Formula  Symmetry  Method  Remark  Computed band-gap energy [eV]  experimental value
Zr3C2 (zirconium carbide)  Fddd  r²SCAN  -  0.0  -
TiSBr  Pmmn  rev-vdW-DF2  -  0.0  -
Na2TiO3  C2/c  r2SCAN+rVV10  -  3.8  -
SbSeI (antimony selenide iodide)  Pnma  evGW0  -  2.3  band gap = 1.7 eV (single crystal, indirect)
CsTlSeS2  Cc  r2SCAN+rVV10  -  1.5  -
Ni3Bi5S2 (nickel bismuth sulfide)  P-3m1  r²SCAN  -  0.0  -
KIrCdH6 (potassium iridium cadmium hydride)  F-43m  vdW-DF3-opt2  -  3.2  -
Hg2WO4 (mercury(I) tungstate)  C2/c  r2SCAN+rVV10  -  2.1  -
Tl2CdSnSe4 (thallium cadmium tin selenide)  I-42m  HSE  -  1.1  band gap = 1.39 eV (optical)
MgAl2Sb2Se4  P-3m1  HSE  -  0.9  -
ThCuBi intermetallic  P63/mmc  r2SCAN+rVV10  -  0.0  -
Sm3NbO7  Amm2  HSE  4f levels left out  4.5  -
LiCu5Be(BF4)F12  P-1  HSE  -  4.6  -
SrCa(TeO3)2  P21/c  DD-r2SCANH with spin-orbit coupling  -  5.9  -
NaSnSbTe3  P3m1  HSE  -  0.8  -
CaRuRhP2 (calcium ruthenium rhodium phosphide)  P4/nmm  r²SCAN  -  0.0  -
Li4Mn2CuAs3 (lithium manganese copper arsenide)  P63/mmc  HSE  -  0.8  -
Sr4LaRh6P6 (strontium lanthanum rhodium phosphide)  Im-3m  r²SCAN  -  0.0  -
TlF  Fm-3m  HSE  -  3.0  -
NaGeBr3  R-3  DD-r2SCANH with spin-orbit coupling  -  5.2  -
LiBaInAs2  P3m1  HSE  -  0.2  -
Sr2Hg2PbBi  P3m1  HSE  -  0.0  -
Ba4GeTe2  Cmcm  r²SCAN  -  0.4  -
K2CdO2 (potassium cadmium oxide)  Pbcn  r²SCAN  -  1.8  -
Cu2O2S  I-4  DD-r2SCANH with spin-orbit coupling  -  2.8  -
TcAlGe (technetium aluminum germanide)  C2/m  r²SCAN  -  0.4  -
Cs2GeBr6  Fm-3m  HSE  -  1.8  -
Y2AgCd intermetallic  P4/mmm  r²SCAN  -  0.0  -
Ni4Be3Si3 (nickel beryllium silicide)  P-3m1  GGA-PBEsol  -  0.0  -
RuPS  P21/c  HSE  -  1.2  -
Ti4N3  Pm-3m  r²SCAN  -  0.0  -
AlSiS3  P-31m  r2SCAN+D4  -  2.6  -